Relaxed structures from a DFT study of interstitial Ru in La2O3 (Ia-3)

They can include metastable forms and reference structures, such as a clean host or a free molecule. Learned potentials proposed many of the starting structures, and made any amorphous part.

A periodic cell (La32O48Ru, charge +2), relaxed in r2SCAN:
81
Lattice="0 0 -11.3787 0 11.3787 0 11.3787 0 0" pbc="T T T"
La 2.846 3.191 -11.373
La 0.029 5.685 -11.365
O 7.241 4.239 -10.269
O 4.099 1.485 -10.228
O 1.586 7.149 -10.192
O 4.475 9.791 -9.954
O 9.612 9.831 -9.972
O 10.192 1.585 -9.918
O 1.163 4.102 -9.904
O 7.112 1.21 -9.791
O 4.231 4.57 -9.817
O 7.094 7.456 -9.831
O 1.447 10.269 -9.827
O 9.832 7.094 -9.613
La 5.651 2.872 -8.871
La 0.14 8.555 -8.796
La 3.165 0.028 -8.557
La 8.273 5.549 -8.559
La 8.796 0.139 -8.511
La 2.522 5.66 -8.512
Ru 8.534 8.532 -8.533
La 5.547 8.51 -8.27
La 0.038 2.815 -8.195
O 7.236 9.973 -7.455
O 1.457 1.115 -7.25
O 9.956 4.477 -7.277
O 4.524 1.584 -7.162
O 4.239 6.797 -7.241
O 9.975 9.612 -7.235
O 6.877 4.102 -7.149
O 7.456 7.234 -7.093
O 1.212 7.274 -7.112
O 4.102 9.919 -6.874
O 9.826 1.448 -6.799
O 1.588 4.203 -6.84
La 5.663 0.002 -5.701
La 2.84 2.497 -5.694
La 8.559 3.166 -5.662
La 0.005 5.682 -5.682
La 5.701 5.66 -5.688
La 2.874 8.194 -5.65
La 0.002 11.365 -5.662
La 8.51 8.797 -5.548
O 7.252 1.459 -4.574
O 4.14 4.232 -4.563
O 9.788 7.112 -4.476
O 1.585 9.904 -4.527
O 1.124 1.544 -4.234
O 10.229 4.099 -4.203
O 4.574 7.25 -4.228
O 6.798 9.828 -4.238
O 4.235 1.123 -4.142
O 7.161 4.526 -4.105
O 1.483 6.838 -4.1
O 9.92 10.192 -4.103
La 5.694 2.84 -3.19
La 0.026 8.51 -3.166
La 8.196 0.038 -2.872
La 8.871 5.649 -2.816
La 3.191 5.693 -2.847
La 2.497 11.372 -2.842
La 11.372 2.845 -2.498
La 5.662 8.557 -2.519
O 9.906 1.16 -1.583
O 7.149 6.874 -1.585
O 4.204 10.228 -1.588
O 6.839 1.587 -1.484
O 4.564 4.142 -1.454
O 1.452 4.562 -1.548
O 1.113 9.816 -1.458
O 10.269 7.239 -1.448
O 4.101 7.162 -1.162
O 7.28 9.956 -1.211
O 1.548 1.453 -1.124
O 9.816 4.229 -1.114
La 8.556 8.271 -0.14
La 5.682 0.004 -0.005
La 11.367 0.028 -0.001
La 8.511 2.521 -0.027
La 5.685 5.701 -0.027
La 2.816 8.872 -0.037

A periodic cell (La32O48Ru, charge +4, atomic moments summing to 1.9 μB), relaxed in r2SCAN with forces of up to 0.11 eV/Å left:
81
Lattice="0 0 -11.3787 0 11.3787 0 11.3787 0 0" pbc="T T T"
La 2.845 3.157 -11.368
La 5.692 11.356 -11.366
O 7.218 4.237 -10.293
O 4.112 1.466 -10.227
O 1.552 7.154 -10.164
O 4.436 9.751 -9.956
O 10.172 1.58 -9.921
O 1.165 4.083 -9.903
O 9.477 9.802 -9.889
O 7.112 1.236 -9.778
O 4.217 4.569 -9.824
O 7.151 7.575 -9.782
O 1.444 10.303 -9.846
O 9.783 7.184 -9.269
La 5.617 2.864 -8.87
La 0.268 8.603 -8.754
La 3.164 0.038 -8.557
La 8.802 0.256 -8.508
La 8.252 5.412 -8.55
La 2.509 5.628 -8.5
Ru 8.528 8.523 -8.529
La 5.407 8.442 -8.303
La 0.057 2.804 -8.186
O 7.273 9.862 -7.791
O 9.941 4.433 -7.279
O 9.904 9.471 -7.275
O 1.456 1.098 -7.234
O 4.508 1.583 -7.153
O 4.23 6.742 -7.212
O 7.58 7.246 -7.169
O 6.883 4.087 -7.136
O 1.239 7.295 -7.101
O 4.121 9.892 -6.894
O 9.835 1.43 -6.763
O 1.562 4.202 -6.83
La 5.597 0.03 -5.658
La 2.826 2.509 -5.688
La 11.361 5.691 -5.692
La 0.028 0.001 -5.616
La 8.56 3.149 -5.621
La 5.669 5.608 -5.643
La 2.875 8.182 -5.611
La 8.51 8.756 -5.475
O 7.224 1.445 -4.575
O 4.134 4.217 -4.547
O 1.591 9.898 -4.51
O 9.761 7.109 -4.445
O 6.778 9.811 -4.277
O 1.125 1.538 -4.23
O 10.226 4.115 -4.2
O 4.571 7.218 -4.216
O 4.223 1.12 -4.14
O 7.153 4.506 -4.074
O 1.463 6.827 -4.1
O 9.908 10.16 -4.116
La 5.685 2.824 -3.162
La 0.033 8.501 -3.15
La 8.189 0.04 -2.886
La 8.861 5.629 -2.791
La 3.164 5.678 -2.848
La 2.506 11.366 -2.831
La 11.366 2.842 -2.516
La 5.64 8.545 -2.526
O 9.898 1.162 -1.603
O 7.144 6.888 -1.561
O 4.209 10.221 -1.58
O 6.826 1.554 -1.476
O 1.448 4.546 -1.538
O 1.101 9.827 -1.461
O 4.545 4.128 -1.449
O 10.273 7.234 -1.4
O 4.081 7.147 -1.169
O 7.292 9.938 -1.232
O 1.538 1.45 -1.131
O 9.827 4.223 -1.104
La 8.544 8.29 -0.201
La 8.494 2.52 -0.056
La 5.645 5.664 -0.064
La 2.8 8.864 -0.068
La 0.005 0.059 -0.035
La 0.076 5.636 -0.018

A periodic cell (La32O48Ru, charge +1, atomic moments summing to 1 μB), relaxed in r2SCAN:
81
Lattice="0 0 -11.3787 0 11.3787 0 11.3787 0 0" pbc="T T T"
La 2.858 3.202 -11.371
La 5.716 5.713 -11.377
La 11.373 5.689 -11.353
O 9.868 9.996 -10.272
O 4.102 1.482 -10.228
O 7.276 4.249 -10.226
O 1.584 7.148 -10.218
O 10.206 1.643 -9.934
O 1.155 4.1 -9.905
O 4.503 9.78 -9.936
O 7.127 1.194 -9.804
O 4.243 4.576 -9.796
O 7.059 7.406 -9.79
O 1.512 10.278 -9.837
O 9.832 7.085 -9.642
La 5.671 2.863 -8.875
La 0.131 8.584 -8.856
La 8.848 0.083 -8.604
La 3.185 0.021 -8.549
La 8.218 5.604 -8.463
La 2.502 5.667 -8.518
Ru 8.534 8.532 -8.533
La 0.017 2.825 -8.191
La 5.557 8.482 -8.212
O 7.235 9.98 -7.425
O 1.444 1.11 -7.271
O 9.94 4.494 -7.263
O 10.008 9.659 -7.277
O 4.532 1.586 -7.162
O 4.175 6.788 -7.229
O 6.862 4.043 -7.132
O 1.184 7.287 -7.131
O 9.791 1.436 -6.841
O 1.586 4.204 -6.838
O 7.198 7.07 -6.795
O 4.103 9.919 -6.849
La 2.83 2.483 -5.696
La 8.548 3.15 -5.656
La 5.653 5.627 -5.677
La 0.002 5.692 -5.687
La 2.851 8.19 -5.651
La 5.694 11.377 -5.713
La 11.35 11.352 -5.689
La 8.489 8.771 -5.593
O 7.26 1.449 -4.549
O 4.056 4.179 -4.48
O 9.797 7.118 -4.483
O 1.558 9.903 -4.549
O 1.109 1.536 -4.261
O 4.244 1.101 -4.162
O 10.226 4.106 -4.216
O 4.534 7.243 -4.208
O 6.812 9.819 -4.24
O 7.14 4.492 -4.074
O 1.469 6.842 -4.094
O 9.908 10.187 -4.115
La 5.676 2.825 -3.167
La 0.014 8.519 -3.161
La 8.209 0.025 -2.862
La 2.511 11.366 -2.87
La 3.177 5.699 -2.819
La 8.859 5.662 -2.827
La 0.016 2.863 -2.521
La 5.675 8.547 -2.527
O 9.929 1.195 -1.615
O 7.159 6.878 -1.573
O 4.219 10.224 -1.594
O 6.843 1.581 -1.472
O 1.445 4.586 -1.525
O 1.153 9.823 -1.48
O 4.579 4.15 -1.427
O 10.256 7.247 -1.447
O 1.632 1.507 -1.208
O 7.271 9.949 -1.206
O 9.81 4.238 -1.139
O 4.13 7.163 -1.14
La 8.576 8.295 -0.095
La 0.035 0.06 -0.011
La 8.521 2.537 -0.032
La 2.838 8.877 -0.037
La 5.687 11.374 -0.002

A periodic cell (La32O48Ru, charge +3, atomic moments summing to 1 μB), relaxed in r2SCAN with forces of up to 0.16 eV/Å left:
81
Lattice="0 0 -11.3787 0 11.3787 0 11.3787 0 0" pbc="T T T"
La 2.848 3.178 -11.377
La 5.694 11.375 -11.373
O 7.23 4.243 -10.292
O 4.107 1.479 -10.228
O 1.579 7.143 -10.192
O 10.193 1.578 -9.923
O 1.169 4.091 -9.906
O 4.468 9.78 -9.947
O 9.501 9.807 -9.93
O 7.121 1.219 -9.779
O 4.224 4.567 -9.826
O 7.136 7.565 -9.808
O 1.443 10.291 -9.838
O 9.809 7.134 -9.5
La 5.649 2.875 -8.874
La 0.192 8.568 -8.801
La 3.167 0.032 -8.553
La 8.265 5.495 -8.569
La 8.802 0.191 -8.498
La 2.522 5.655 -8.513
Ru 8.534 8.532 -8.533
La 5.496 8.498 -8.265
La 0.039 2.812 -8.194
O 7.259 9.931 -7.565
O 9.947 4.468 -7.287
O 9.932 9.5 -7.258
O 1.463 1.12 -7.242
O 4.519 1.596 -7.161
O 4.247 6.775 -7.228
O 6.874 4.109 -7.145
O 1.221 7.287 -7.121
O 7.566 7.258 -7.135
O 4.109 9.922 -6.874
O 9.839 1.443 -6.774
O 1.579 4.207 -6.839
La 5.635 0.028 -5.685
La 2.84 2.509 -5.691
La 8.552 3.169 -5.656
La 5.684 5.633 -5.66
La 11.374 5.694 -5.694
La 0.03 0.003 -5.635
La 2.877 8.193 -5.649
La 8.496 8.801 -5.495
O 7.243 1.462 -4.569
O 4.141 4.235 -4.559
O 9.778 7.12 -4.469
O 1.598 9.906 -4.521
O 1.13 1.543 -4.235
O 10.227 4.109 -4.209
O 4.569 7.241 -4.224
O 6.775 9.84 -4.244
O 4.237 1.127 -4.143
O 7.16 4.52 -4.092
O 1.478 6.839 -4.11
O 9.923 10.193 -4.112
La 5.691 2.838 -3.179
La 0.032 8.513 -3.169
La 8.195 0.038 -2.874
La 3.177 5.691 -2.85
La 8.871 5.65 -2.812
La 2.511 11.374 -2.838
La 11.376 2.849 -2.511
La 5.656 8.553 -2.519
O 9.91 1.167 -1.596
O 7.144 6.874 -1.575
O 4.21 10.228 -1.577
O 6.839 1.578 -1.481
O 4.558 4.143 -1.454
O 1.451 4.56 -1.545
O 1.119 9.825 -1.464
O 10.293 7.227 -1.443
O 4.09 7.159 -1.168
O 7.289 9.946 -1.218
O 1.546 1.452 -1.129
O 9.825 4.224 -1.119
La 8.57 8.265 -0.192
La 5.659 5.681 -0.054
La 0.006 0.052 -0.027
La 8.513 2.517 -0.034
La 0.053 5.66 -0.004
La 2.812 8.872 -0.039

A periodic cell (La32O48Ru, charge +6, atomic moments summing to 1.8 μB), relaxed in r2SCAN:
81
Lattice="0 0 -11.3787 0 11.3787 0 11.3787 0 0" pbc="T T T"
O 7.253 4.267 -10.31
O 4.127 1.475 -10.23
O 1.575 7.148 -10.162
O 4.44 9.773 -9.961
O 10.16 1.538 -9.916
O 1.187 4.076 -9.921
O 4.238 4.574 -9.852
O 9.242 9.755 -9.857
O 7.117 1.257 -9.773
O 7.235 7.805 -9.769
O 1.421 10.291 -9.835
O 9.776 7.213 -9.36
La 5.626 2.888 -8.873
La 0.332 8.541 -8.779
La 3.157 0.066 -8.568
La 8.338 5.359 -8.585
La 8.751 0.323 -8.497
La 2.551 5.615 -8.512
Ru 8.544 8.529 -8.54
La 5.376 8.521 -8.304
La 0.082 2.793 -8.21
O 7.312 9.847 -7.72
O 9.97 4.423 -7.308
O 9.852 9.253 -7.312
O 1.468 1.109 -7.228
O 4.52 1.607 -7.162
O 6.927 4.144 -7.167
O 4.287 6.77 -7.248
O 7.845 7.304 -7.224
O 1.267 7.287 -7.122
O 1.579 4.207 -6.85
O 4.133 9.912 -6.919
O 9.835 1.416 -6.772
La 5.604 0.06 -5.661
La 2.845 2.53 -5.69
La 0.01 5.686 -5.694
La 0.069 0.041 -5.598
La 8.563 3.153 -5.631
La 5.651 5.586 -5.634
La 2.895 8.191 -5.624
La 8.499 8.766 -5.374
O 7.233 1.457 -4.585
O 4.146 4.226 -4.551
O 1.617 9.909 -4.52
O 9.772 7.112 -4.441
O 6.777 9.823 -4.269
O 1.153 1.544 -4.235
O 10.232 4.115 -4.222
O 4.588 7.222 -4.233
O 4.241 1.137 -4.147
O 7.162 4.508 -4.087
O 1.485 6.84 -4.128
O 9.916 10.153 -4.146
La 5.692 2.828 -3.163
La 0.076 8.508 -3.17
La 8.208 0.073 -2.886
La 3.165 5.683 -2.861
La 2.545 0 -2.841
La 8.879 5.609 -2.817
La 0.016 2.854 -2.541
La 5.633 8.551 -2.534
O 9.925 1.175 -1.616
O 1.468 4.546 -1.556
O 7.17 6.906 -1.555
O 4.225 10.22 -1.574
O 6.854 1.567 -1.481
O 4.557 4.139 -1.468
O 1.12 9.838 -1.472
O 10.309 7.239 -1.433
O 7.313 9.949 -1.261
O 1.563 1.459 -1.152
O 4.091 7.153 -1.182
O 9.855 4.225 -1.118
La 8.586 8.294 -0.328
La 0.059 0.096 -0.07
La 8.522 2.53 -0.073
La 5.637 5.64 -0.101
La 2.812 8.869 -0.081
La 5.696 -0.001 -0.007
La 2.866 3.154 -0.013
La 0.103 5.623 -0.044

A periodic cell (La32O48Ru, charge +5, atomic moments summing to 2.8 μB), relaxed in r2SCAN with forces of up to 0.10 eV/Å left:
81
Lattice="0 0 -11.3787 0 11.3787 0 11.3787 0 0" pbc="T T T"
La 2.848 3.153 -11.372
La 5.692 11.358 -11.364
O 7.224 4.253 -10.299
O 4.114 1.465 -10.227
O 1.555 7.146 -10.154
O 10.153 1.551 -9.905
O 1.17 4.071 -9.903
O 4.427 9.758 -9.95
O 9.328 9.765 -9.854
O 7.105 1.245 -9.763
O 4.221 4.569 -9.833
O 7.204 7.724 -9.773
O 1.42 10.294 -9.831
O 9.773 7.197 -9.315
La 5.609 2.874 -8.867
La 0.296 8.566 -8.755
La 3.151 0.052 -8.557
La 8.297 5.376 -8.569
La 8.755 0.291 -8.488
La 2.523 5.614 -8.499
Ru 8.527 8.524 -8.528
La 5.379 8.481 -8.301
La 0.065 2.792 -8.189
O 7.28 9.85 -7.741
O 9.948 4.422 -7.295
O 9.85 9.324 -7.283
O 1.452 1.095 -7.223
O 4.504 1.594 -7.154
O 6.9 4.115 -7.15
O 4.254 6.752 -7.225
O 7.725 7.282 -7.202
O 1.248 7.289 -7.107
O 4.118 9.9 -6.903
O 9.827 1.414 -6.758
O 1.561 4.201 -6.83
La 5.592 0.044 -5.653
La 2.825 2.511 -5.684
La 11.361 5.69 -5.694
La 0.045 0.019 -5.594
La 8.556 3.148 -5.623
La 5.648 5.588 -5.63
La 2.878 8.184 -5.611
La 8.485 8.751 -5.379
O 7.221 1.452 -4.577
O 4.13 4.218 -4.547
O 1.598 9.899 -4.509
O 9.758 7.102 -4.426
O 6.754 9.825 -4.258
O 1.127 1.536 -4.225
O 10.225 4.109 -4.209
O 4.572 7.218 -4.221
O 4.223 1.125 -4.135
O 7.151 4.504 -4.079
O 1.467 6.825 -4.115
O 9.903 10.149 -4.12
La 5.683 2.824 -3.16
La 0.055 8.495 -3.154
La 8.188 0.064 -2.882
La 3.156 5.679 -2.85
La 8.866 5.604 -2.797
La 2.516 11.367 -2.829
La 11.37 2.844 -2.52
La 5.618 8.553 -2.524
O 9.902 1.164 -1.6
O 7.149 6.898 -1.559
O 4.205 10.223 -1.563
O 6.828 1.559 -1.471
O 4.544 4.13 -1.454
O 1.45 4.541 -1.543
O 1.1 9.828 -1.457
O 10.298 7.221 -1.42
O 7.296 9.946 -1.252
O 4.074 7.148 -1.171
O 1.542 1.448 -1.132
O 9.831 4.215 -1.102
La 8.567 8.295 -0.298
La 8.498 2.519 -0.056
La 5.628 5.649 -0.084
La 2.796 8.862 -0.067
La 0.024 0.079 -0.048
La 0.082 5.622 -0.025

A periodic cell (La32O48Ru), relaxed in r2SCAN with forces of up to 0.11 eV/Å left:
81
Lattice="0 0 -11.3787 0 11.3787 0 11.3787 0 0" pbc="T T T"
La 0.044 0.022 -11.365
La 8.545 2.476 -11.37
La 11.351 5.624 -11.36
La 2.82 3.054 -11.336
La 5.644 5.414 -11.348
La 5.861 11.171 -11.313
Ru 5.684 8.114 -11.074
O 4.148 1.32 -10.202
O 1.527 7.075 -10.214
O 9.993 9.925 -10.227
O 7.331 4.207 -10.126
O 7.061 9.341 -9.978
O 4.421 9.502 -9.989
O 10.204 1.549 -9.91
O 1.142 4.027 -9.904
O 7.173 1.161 -9.787
O 9.839 6.848 -9.772
O 1.492 10.168 -9.801
O 4.209 4.355 -9.73
La 5.703 2.729 -8.804
La 0.018 8.492 -8.847
La 8.771 11.205 -8.608
La 3.169 11.299 -8.555
La 2.534 5.637 -8.532
La 8.292 5.583 -8.456
La 11.359 2.758 -8.201
La 5.72 8.55 -8.149
O 1.476 1.095 -7.32
O 9.915 4.485 -7.255
O 4.215 6.74 -7.214
O 10.204 9.721 -7.17
O 4.509 1.522 -7.14
O 6.882 4.042 -7.098
O 1.169 7.212 -7.132
O 7.16 10.239 -7.132
O 7.292 7.094 -6.923
O 4.12 9.852 -6.87
O 9.77 1.404 -6.839
O 1.566 4.183 -6.846
La 2.835 2.483 -5.699
La 8.537 3.109 -5.654
La 0.02 5.647 -5.659
La 5.674 5.63 -5.679
La 2.865 8.133 -5.683
La 8.541 8.832 -5.688
La 5.676 11.345 -5.654
La 11.376 11.321 -5.732
O 1.607 9.863 -4.565
O 7.219 1.482 -4.543
O 4.07 4.203 -4.498
O 9.767 7.091 -4.51
O 1.125 1.569 -4.268
O 6.876 9.771 -4.262
O 10.178 4.12 -4.175
O 4.547 7.219 -4.196
O 9.948 10.172 -4.153
O 4.196 1.15 -4.104
O 1.487 6.787 -4.088
O 7.122 4.538 -4.013
La 0.003 8.496 -3.198
La 5.668 2.776 -3.144
La 8.283 0.045 -2.917
La 2.512 11.337 -2.868
La 3.196 5.656 -2.806
La 8.863 5.663 -2.805
La 5.717 8.58 -2.558
La 0.02 2.834 -2.523
O 4.228 10.193 -1.658
O 9.961 1.178 -1.584
O 1.467 4.503 -1.552
O 10.284 7.193 -1.508
O 1.1 9.793 -1.506
O 6.878 1.57 -1.443
O 4.459 4.006 -1.449
O 7.472 9.977 -1.397
O 1.611 1.444 -1.196
O 9.766 4.207 -1.165
O 7.034 6.995 -1.191
O 4.209 7.116 -1.061
La 8.652 8.365 -0.023
La 2.736 8.772 -0.047

A periodic cell (La32O48Ru), relaxed in r2SCAN with forces of up to 0.17 eV/Å left:
81
Lattice="0 0 -11.3787 0 11.3787 0 11.3787 0 0" pbc="T T T"
La 5.679 5.687 -11.372
La 8.529 8.186 -11.36
O 4.096 1.469 -10.253
O 9.825 9.876 -10.261
O 7.291 4.234 -10.197
O 1.615 7.158 -10.199
O 10.162 1.548 -9.986
O 4.546 9.748 -9.964
O 1.14 4.125 -9.946
O 6.886 7.205 -9.872
O 7.114 1.16 -9.839
O 4.211 4.543 -9.794
O 1.482 10.209 -9.847
O 9.945 6.829 -9.723
La 5.685 2.848 -8.89
La 0.025 8.572 -8.871
La 8.798 11.322 -8.607
La 3.191 11.364 -8.573
La 2.495 5.672 -8.522
La 8.228 5.683 -8.512
La 11.375 2.757 -8.308
La 5.684 8.501 -8.222
O 1.452 1.045 -7.4
O 4.215 6.855 -7.27
O 7.122 10.182 -7.29
O 4.595 1.547 -7.195
O 6.846 4.131 -7.188
O 1.228 7.337 -7.154
O 10.223 9.79 -7.162
O 9.617 1.379 -7
O 10.077 4.411 -6.988
O 1.563 4.092 -6.941
O 7.308 7.138 -6.862
O 4.117 9.909 -6.877
La 11.303 0.12 -5.745
La 2.915 2.53 -5.748
La 8.425 3.088 -5.695
La 5.681 5.706 -5.694
La 2.869 8.292 -5.67
La 8.529 8.895 -5.701
La 5.681 11.351 -5.695
La 0.006 5.975 -5.644
Ru 0.065 3.382 -5.499
O 4.105 4.241 -4.557
O 7.21 1.426 -4.506
O 1.556 10.044 -4.55
O 9.729 7.206 -4.449
O 1.136 1.849 -4.304
O 4.525 7.294 -4.236
O 6.844 9.776 -4.226
O 4.213 1.16 -4.118
O 9.957 3.94 -4.09
O 7.08 4.545 -4.09
O 9.893 10.288 -4.134
O 1.47 7.018 -4.043
La 5.659 2.855 -3.169
La 11.343 8.643 -3.147
La 2.515 0.045 -2.861
La 3.138 5.696 -2.873
La 8.185 0.008 -2.838
La 8.812 5.675 -2.82
La 11.356 2.896 -2.46
La 5.68 8.529 -2.519
O 9.902 1.15 -1.59
O 1.46 4.583 -1.56
O 7.136 6.847 -1.567
O 4.198 10.234 -1.638
O 6.822 1.59 -1.472
O 4.509 4.118 -1.467
O 1.165 9.832 -1.484
O 10.197 7.321 -1.446
O 1.588 1.481 -1.172
O 4.101 7.143 -1.177
O 9.78 4.274 -1.096
O 7.269 9.902 -1.148
La 5.667 0.001 -0.029
La 11.376 0.003 -0.016
La 8.509 2.52 -0.025
La 2.832 3.196 -0.002
La 0.009 5.739 -0.004
La 2.837 8.854 -0.034

A periodic cell (La32O48Ru), relaxed in r2SCAN with forces of up to 0.10 eV/Å left:
81
Lattice="0 0 -11.3787 0 11.3787 0 11.3787 0 0" pbc="T T T"
La 2.873 3.217 -11.372
La 5.745 5.74 -11.347
La 11.327 5.68 -11.339
O 9.993 10.082 -10.551
O 4.101 1.48 -10.225
O 7.304 4.266 -10.196
O 1.566 7.146 -10.246
O 10.23 1.661 -9.952
O 1.153 4.091 -9.9
O 4.532 9.773 -9.909
O 7.14 1.178 -9.815
O 4.254 4.576 -9.777
O 7.041 7.389 -9.757
O 1.547 10.287 -9.841
O 9.825 7.083 -9.661
La 5.702 2.86 -8.877
La 0.099 8.605 -8.906
La 8.884 0.007 -8.697
La 3.2 0.006 -8.535
La 2.487 5.681 -8.533
Ru 8.533 8.532 -8.533
La 8.182 5.68 -8.369
La 11.367 2.829 -8.189
La 5.587 8.46 -8.16
O 7.241 9.983 -7.406
O 1.434 1.11 -7.291
O 9.927 4.509 -7.252
O 10.026 9.678 -7.31
O 4.535 1.595 -7.168
O 4.139 6.777 -7.225
O 1.156 7.293 -7.157
O 6.838 4.026 -7.114
O 9.764 1.42 -6.872
O 1.588 4.208 -6.842
O 4.121 9.921 -6.82
O 7.074 6.984 -6.515
La 5.74 0.008 -5.728
La 2.816 2.469 -5.696
La 8.528 3.138 -5.665
La -0.001 5.701 -5.687
La 2.828 8.186 -5.664
La 11.323 11.327 -5.721
La 5.568 5.562 -5.637
La 8.468 8.726 -5.632
O 1.54 9.895 -4.573
O 7.276 1.443 -4.521
O 9.817 7.115 -4.481
O 3.976 4.13 -4.393
O 1.089 1.525 -4.296
O 4.253 1.079 -4.188
O 10.215 4.105 -4.235
O 4.479 7.237 -4.18
O 6.808 9.825 -4.24
O 1.46 6.846 -4.088
O 9.907 10.189 -4.12
O 7.114 4.444 -4.037
La 11.377 8.528 -3.153
La 5.654 2.796 -3.136
La 8.227 0.009 -2.851
La 2.527 11.36 -2.911
La 3.16 5.705 -2.776
La 8.844 5.677 -2.838
La 0.035 2.889 -2.554
La 5.69 8.538 -2.533
O 9.954 1.242 -1.651
O 7.162 6.877 -1.569
O 4.228 10.22 -1.6
O 6.854 1.581 -1.455
O 1.434 4.607 -1.501
O 1.208 9.829 -1.507
O 4.6 4.16 -1.394
O 10.259 7.242 -1.446
O 1.71 1.556 -1.295
O 9.794 4.242 -1.167
O 7.25 9.952 -1.208
O 4.147 7.171 -1.114
La 8.599 8.342 -0.056
La 0.12 0.125 -0.05
La 8.541 2.548 -0.024
La 2.86 8.88 -0.023
La 5.689 11.364 -0.002

A periodic cell (La64O96Ru, charge +2), relaxed in r2SCAN:
161
Lattice="-11.3787 -11.3787 0 -11.3787 0 -11.3787 0 -11.3787 -11.3787" pbc="T T T"
O -13.146 -12.93 -21.353
O -18.515 -18.197 -21.183
O -15.663 -15.299 -21.205
La -14.484 -17.208 -19.929
Ru -14.222 -14.223 -19.912
La -13.958 -11.238 -19.898
La -17.207 -14.237 -19.649
La -11.366 -8.53 -19.58
O -15.515 -12.783 -18.835
O -18.528 -15.947 -18.633
O -12.782 -13.148 -18.619
O -9.929 -10.252 -18.644
O -18.242 -21.157 -18.539
O -15.887 -18.643 -18.529
O -15.298 -15.516 -18.472
O -21.188 -18.546 -18.225
O -12.941 -9.916 -18.188
La -17.066 -17.085 -17.065
La -19.917 -14.557 -17.058
La -8.541 -8.868 -17.077
La -14.208 -19.601 -17.049
La -11.379 -11.381 -17.048
La -14.24 -13.96 -16.927
O -18.621 -18.502 -15.961
O -15.498 -21.28 -15.92
O -12.957 -15.642 -15.867
O -9.806 -12.845 -15.925
O -15.491 -9.929 -15.94
O -12.532 -18.669 -15.591
O -18.195 -15.49 -15.619
O -15.948 -12.942 -15.606
O -10.271 -9.825 -15.633
O -12.533 -7.255 -15.59
O -15.6 -18.212 -15.495
O -21.278 -15.911 -15.499
O -9.902 -15.916 -15.464
O -12.841 -12.56 -15.489
O -7.174 -10.198 -15.494
La -17.077 -19.906 -14.564
La -11.358 -14.238 -14.533
La -3.179 -11.351 -14.255
La -19.578 -17.059 -14.232
La -13.889 -17.088 -14.189
La -14.558 -11.366 -14.217
La -8.874 -11.37 -14.231
La -13.887 -5.698 -14.227
La -11.372 -19.916 -13.88
La -17.079 -14.214 -13.878
La -5.702 -14.204 -13.918
La -11.386 -8.524 -13.89
O -9.892 -18.247 -12.955
O -15.605 -15.901 -12.968
O -7.161 -12.529 -12.984
O -12.848 -10.201 -12.978
O -12.848 -21.608 -12.947
O -10.232 -12.946 -12.855
O -18.545 -12.532 -12.949
O -15.912 -9.808 -12.857
O -4.538 -9.773 -12.851
O -6.869 -7.264 -12.863
O -9.942 -6.796 -12.931
O -12.525 -15.491 -12.829
O -21.628 -12.954 -12.827
O -12.498 -4.123 -12.839
O -18.666 -15.596 -12.555
O -4.106 -12.802 -12.579
O -9.801 -9.893 -12.56
O -12.949 -18.54 -12.523
O -7.256 -15.597 -12.527
O -15.48 -12.838 -12.547
O -12.954 -7.138 -12.508
La -14.208 -3.107 -11.518
La -11.38 -22.737 -11.383
La -8.527 -19.577 -11.371
La -17.072 -17.054 -11.384
La -11.371 -17.068 -11.368
La -14.216 -14.55 -11.374
La -19.906 -13.887 -11.39
La -8.568 -13.889 -11.407
La -17.06 -11.386 -11.371
La -11.391 -11.371 -11.382
La -5.707 -11.361 -11.398
La -14.23 -8.878 -11.391
La -2.863 -8.838 -11.394
La -8.54 -8.193 -11.387
La -11.36 -5.691 -11.378
O -15.503 -7.151 -10.259
O -9.786 -15.606 -10.214
O -12.964 -12.835 -10.219
O -18.637 -9.899 -10.224
O -7.292 -9.907 -10.228
O -4.119 -7.139 -10.23
O -9.802 -4.228 -10.199
O -6.89 -12.961 -9.955
O -10.204 -18.666 -9.909
O -15.908 -15.482 -9.92
O -18.236 -12.965 -9.917
O -12.544 -9.788 -9.916
O -1.18 -9.801 -9.919
O -10.234 -7.261 -9.911
O -12.835 -15.911 -9.793
O -9.929 -12.529 -9.808
O -15.607 -10.21 -9.793
O -4.263 -10.181 -9.798
O -7.163 -6.838 -9.808
O -9.916 -1.119 -9.815
O -12.929 -4.284 -9.61
La -11.381 -14.219 -8.863
La -17.077 -8.54 -8.87
La -5.711 -8.505 -8.868
La -11.237 -2.828 -8.797
La -8.228 -11.364 -8.553
La -8.875 -17.081 -8.528
La -19.566 -11.366 -8.542
La -13.895 -11.381 -8.527
La -8.842 -5.709 -8.52
La -3.171 -5.687 -8.538
La -11.357 -8.566 -8.199
La -5.684 -2.851 -8.206
O -15.607 -12.538 -7.275
O -9.905 -10.233 -7.261
O -12.803 -6.887 -7.267
O -1.459 -6.858 -7.276
O -7.138 -4.542 -7.264
O -10.206 -15.482 -7.153
O -6.836 -9.81 -7.159
O -4.523 -7.28 -7.151
O -12.533 -12.964 -7.146
O -10.177 -4.111 -7.116
O -7.266 -12.839 -6.871
O -7.277 -1.461 -6.856
O -12.952 -9.927 -6.835
O -9.774 -7.165 -6.841
O -4.1 -4.233 -6.846
La -11.387 -17.055 -5.7
La -14.225 -13.894 -5.692
La -17.071 -11.374 -5.704
La -11.376 -11.387 -5.683
La -5.708 -11.375 -5.692
La -8.526 -8.877 -5.681
La -2.837 -8.188 -5.677
La -11.356 -5.709 -5.667
La -5.678 -5.695 -5.687
La -8.501 -3.178 -5.668
O -9.78 -12.849 -4.515
O -7.267 -7.173 -4.509
O -1.585 -4.227 -4.519
O -10.199 -9.8 -4.203
O -6.835 -4.117 -4.217
O -4.538 -1.57 -4.24
O -12.839 -12.541 -4.097
O -7.124 -10.272 -4.136
O -4.217 -6.863 -4.091
La -11.365 -14.229 -3.189
La -5.679 -8.539 -3.182
La -8.869 -11.387 -2.838
La -8.191 -5.694 -2.839
O -4.227 -4.508 -1.577
O -6.795 -7.242 -1.437
O -9.826 -9.942 -1.107
La -5.691 -5.687 -0.021
